Computed values

CuAu-ordered GaSb0.5As0.5 (P-4m2, No. 115) was studied in r2SCAN + SOC (remark: The undoped crystal's own electrons and holes change the coefficient by 10 μV/K or more up to 10¹⁹ per cm³ at 600 K and up to 10¹⁹ at 900 K, and the second set's often at heavier doping and lower temperature too. Those values, of which some even have their sign reversed, hang on the gap, and on giving electrons and holes the same relaxation time. r2SCAN usually makes a gap too narrow. HSE06 gives these bands a gap of 0.47 eV), where its conductivity-to-relaxation-time ratio (undoped, a direction, 300 K) equals 0.031 ×10¹⁸ per Ω m s, its conductivity-to-relaxation-time ratio (undoped, a direction, 600 K) equals 0.38 ×10¹⁸ per Ω m s, its conductivity-to-relaxation-time ratio (undoped, a direction, 900 K) equals 1.4 ×10¹⁸ per Ω m s, its intrinsic σ/τ along c at room temperature equals 0.027 ×10¹⁸ per Ω m s, its intrinsic σ/τ along c at 600 K equals 0.35 ×10¹⁸ per Ω m s and its intrinsic σ/τ along c at 900 K equals 1.3 ×10¹⁸ per Ω m s.
trirutile Cr2TeO6 (at 300 K) was studied in r2SCAN+U, where its grain-interior phonon thermal conductivity parallel to a at 100 nm grain size equals 18 W m⁻¹ K⁻¹, its b-axis lattice thermal conductivity of a single 100 nm grain equals 18 W m⁻¹ K⁻¹ and its c-axis κph within one 100 nm crystallite equals 21 W m⁻¹ K⁻¹.
Within r2SCAN+U and HSE06, F6 Ga1 In1 V1 (P312, No. 149) is found to have an elastic stiffness constant C11 of 78.1 GPa, an elastic stiffness constant C12 of 47.1 GPa, an elastic stiffness constant C13 of 26.4 GPa, an elastic stiffness constant C33 of 40.7 GPa, an elastic stiffness constant C44 of 10.0 GPa and an elastic stiffness constant C15 of 3.3 GPa.
Hole-type charge carriers in anatase TiO2 was studied in r2SCAN + SOC, where its maximum PF/τ at room temperature equals 21 ×10¹⁰ W/(m K² s), its maximum PF/τ at 600 K equals 56 ×10¹⁰ W/(m K² s) and its maximum PF/τ at 900 K equals 81 ×10¹⁰ W/(m K² s).
Within r²SCAN, Ca6 Fe1 N5 (P63/mcm, No. 193) is found to have a vib. free energy (50 K) of 53 meV per atom, a vib. free energy (100 K) of 52 meV per atom, a vib. free energy (200 K) of 41 meV per atom, a vib. free energy (298 K) of 22 meV per atom, a vib. free energy (600 K) of -76 meV per atom and a vib. free energy (1000 K) of -263 meV per atom.
Within r2SCAN+U and HSE06, Ag1 Fe3 H6 O14 S2 (R-3m, No. 166) is found to have a highest LO frequency of the IR-active modes of 3588 cm-1.
Ag1 Cd2 In1 S4 (I-42m, No. 121) was studied in r2SCAN+rVV10 and r2SCAN, where its largest squared electromechanical coupling factor for thickness-shear vibration equals 6.6 %, its max. e31,f (clamped film) equals 0.41 C/m2 and its maximum piezoelectric energy-harvesting figure of merit (FOM) equals 2.0 GPa.
Within r2SCAN and r2SCAN+rVV10, Ag1 C1 N1 O1 (P21/m, No. 11) is found to have an ε∞ of 3.47, an ionic dielectric constant of 3.54, a refr. index of 1.86, a linear birefringence of 0.345, a reflectivity below the band gap of 0.091 and an electronic polarisability of 6.03 Å³ per formula unit.
sarcopside-type Mg3(PO4)2 was studied in r²SCAN, where its ΔHf equals -2.9 eV atom⁻¹. Measurements on it find a formation enthalpy of -3780 kJ/mol (powder, 298 K, tabulated thermochemical value).
Within HSE06 + SOC, free carriers (electrons) in Ag1 F5 Sn1 (C2/c, No. 15) is found to have a Seebeck coefficient S at T = 900 K and doping concentration 1e+18 cm⁻³ of -555 μV/K, a Seebeck coefficient S at T = 900 K and doping concentration 1e+19 cm⁻³ of -358 μV/K and a Seebeck coefficient S at T = 900 K and doping concentration 1e+20 cm⁻³ of -172 μV/K.
Within r²SCAN, In1 La1 O6 Te1 (P-31c, No. 163) (at 600 K) is found to have a grain-interior phonon thermal conductivity parallel to a at 100 nm grain size of 2.6 W m⁻¹ K⁻¹, a b-axis lattice thermal conductivity of a single 100 nm grain of 2.6 W m⁻¹ K⁻¹ and a c-axis κph within one 100 nm crystallite of 2.1 W m⁻¹ K⁻¹.
CoRu3 (P-6m2) was studied in r²SCAN, where its frequency-pressure slope of the highest phonon mode equals 2.9 cm-1/GPa, its Gruneisen parameter of the highest phonon mode equals 3.08, its lowest mode Grüneisen parameter γi, excluding modes below 50 cm-1 equals 1.39 and its volumetric elastic modulus equals 289 GPa.